{"formula": "Zr2Sn", "sg": "I4/mcm", "case": "(101) surface, 4.4 Å film", "xc": "HSE06", "average DOS within approximately ±0.2 eV of the Fermi level [states/eV per atom]": 0.687}
{"formula": "UPS", "sg": "P4/nmm", "xc": "r2SCAN", "net spin moment [Bohr magnetons per atom]": 0.77, "experiment": "saturation moment per atom 0.3433 μB (single crystal, 20 K, vibrating-sample magnetometry)"}
{"formula": "La3Rh2In3", "sg": "P31m", "case": "neutral La-on-In antisite, 24-atom cell, from the pure elements", "xc": "PBEsol", "formation energy [eV]": 0.63}
{"formula": "AuAg4In", "sg": "C2/m", "case": "(100) surface, 13.0 Å film", "xc": "PBEsol", "specific surface energy [J/m²]": 1.05}
{"formula": "ScTa5Nb3", "sg": "Imm2", "xc": "PET-OMAD-S (machine-learned potential)", "S-wave velocity of the polycrystalline material [km/s]": 1.263, "θD from the mean sound velocity [K]": 163.0}
{"formula": "LaNiCu11", "sg": "P-1", "case": "neutral copper-site vacancy (next to 8 Cu and 2 Ni), 26-atom cell", "xc": "r2SCAN+rVV10", "average DOS within approximately ±0.4 eV of the Fermi level [states/eV per atom]": 0.380}
{"formula": "Ge5Si2C", "sg": "Pm", "case": "Al substituting for Ge (site 4 of 5), 2.5% Al", "xc": "PBEsol", "average DOS within approximately ±0.4 eV of the Fermi level [states/eV per atom]": 0.150}
{"formula": "Ca5S4Se", "sg": "C2/m", "case": "(010) surface, 8.0 Å film", "xc": "HSE12s", "calculated min. direct gap [eV]": 3.167}
{"formula": "Cs3BP2", "sg": "C2/c", "xc": "mBJ", "calculated largest energy gap near the Fermi level [eV]": 2.668, "calculated gap between the highest occupied and lowest unoccupied levels [eV]": 2.668}
{"formula": "IrGa2O6", "sg": "Pnnm", "case": "(010) face, 10.3 Å film", "xc": "r2SCAN+D3(BJ)", "average DOS within approximately ±0.2 eV of the Fermi level [states/eV per atom]": 0.482}
{"formula": "Ni3Bi2Te2", "sg": "C2/m", "xc": "r2SCAN+rVV10", "E_form [eV atom⁻¹]": -0.13}
{"formula": "Sn3GeSi10", "sg": "R3m", "case": "neutral Si vacancy (site 7 of 10), 42-atom cell", "xc": "r2SCAN", "remark": "doubtful: a label or description may not fit the structure that was computed", "mean outward NN displacement Δr around the defect [Å]": -0.575}
{"formula": "Ti3MoNi2", "sg": "P4/mmm", "case": "(110) face, 6.6 Å film", "xc": "r2SCAN", "average DOS within approximately ±0.2 eV of the Fermi level [states/eV per atom]": 1.137}
{"formula": "Sc2Mn3Ge", "sg": "P63/mmc", "xc": "MACE-MPA-0 (machine-learned potential)", "frequency of the lowest Γ-point optical mode (negative values denote imaginary frequencies) [cm⁻¹]": 58.87}
{"formula": "Nb4GaGe", "sg": "P4/mcc", "case": "(101) face, 6.0 Å film", "xc": "r2SCAN", "work function φ [eV]": 3.90}
{"formula": "In3Se4", "case": "substitutional lead impurity at the indium site (6-fold site) in a sheet, 1 in 12", "xc": "rev-vdW-DF2", "average DOS within approximately ±0.4 eV of the Fermi level [states/eV per atom]": 0.191}